Calculated properties

Li2Y (#227), using the Li2Ca cell parameters by DFT-LDA -> bulk modulus K 15 GPa
Ti2Co2GeSi (#174) by PET-OMat-S (machine-learned potential) -> bulk modulus K 171 GPa
Au (Fm-3m) by optB88-vdW -> bulk modulus K 144 GPa; vs measured: bulk modulus 165 GPa (typical value)
Ba (Im-3m) by MACE-MPA-0 (machine-learned potential) -> bulk modulus K 12 GPa; vs measured: bulk modulus 9.76 GPa (bcc, 293 K)
elemental tantalum (#229) by PET-OMAD-S (machine-learned potential) -> bulk modulus K 177 GPa; vs measured: bulk modulus 200 GPa
InAl2As3 (P3m1), on the lattice of InAl2Sb3 by PET-OMAD-S (machine-learned potential) -> bulk modulus K 19 GPa
CaSnO3 (Pm-3m), on the lattice of PbSnO3 by DFT (PBEsol) -> bulk modulus K 134 GPa; vs measured: unstrained CaSnO3 (Pnma): bulk modulus 163 GPa
In6NP5 (C222) by SevenNet-0 (machine-learned potential) -> bulk modulus K 58 GPa